We ran r²SCAN+rVV10 on actinium(III) sulfide (Ac2S3) (Pnma) and found that its atomic volume is 27.7 Å³ per atom.

When LiFeH2 (P4/mmm) is calculated with r²SCAN, the atomic volume is 7.8 Å³ per atom.

We ran r²SCAN on RhPt2Al2 (P4/mmm) and found that its atomic volume is 14.1 Å³ per atom.

We ran r²SCAN on Ce3Cu3Ge2Si (P-62m) and found that its atomic volume is 20.8 Å³ per atom.

When CsVMoCl6 (P3m1) is calculated with r²SCAN+U, the atomic volume is 31.7 Å³ per atom.

When Fe3IrSb8 (P2/m) is calculated with r²SCAN, the atomic volume is 21.8 Å³ per atom.

When ordered Sr1.5Ca4.5La3Os (P-6m2) is calculated with r²SCAN, the atomic volume is 41.9 Å³ per atom.

When K2Fe4O7 (P-31m) is calculated with r²SCAN, the atomic volume is 12.2 Å³ per atom.

When Ti2Co (I4/mcm) is calculated with GGA-PBE, the atomic volume is 14.9 Å³ per atom. As measured, Ti2Co (Fd-3m) has a volume of 12.70 Å³/atom (diffraction).

We ran r²SCAN on MgGe(BO3)2 (P2/c) and found that its atomic volume is 8.7 Å³ per atom.

We ran r²SCAN on EuPtCd2Ge (I4mm) and found that its atomic volume is 22.3 Å³ per atom.

We ran r²SCAN on RbInGa2 (Imm2) and found that its atomic volume is 28.4 Å³ per atom.

When CsInSn2Br6 (Pmn2_1) is calculated with r²SCAN+rVV10, the atomic volume is 35.7 Å³ per atom.

When BTO (BaTiO3) (R-3m) is calculated with r²SCAN, the atomic volume is 13.5 Å³ per atom. In the lab, BaTiO3 (R3m) shows a volume of 12.85 Å³/atom (diffraction).

When FeTiF8 (P-1) is calculated with r²SCAN+U+rVV10, the atomic volume is 12.2 Å³ per atom.

We ran r²SCAN on Na2Co3S6 (P-31m) and found that its atomic volume is 17.3 Å³ per atom.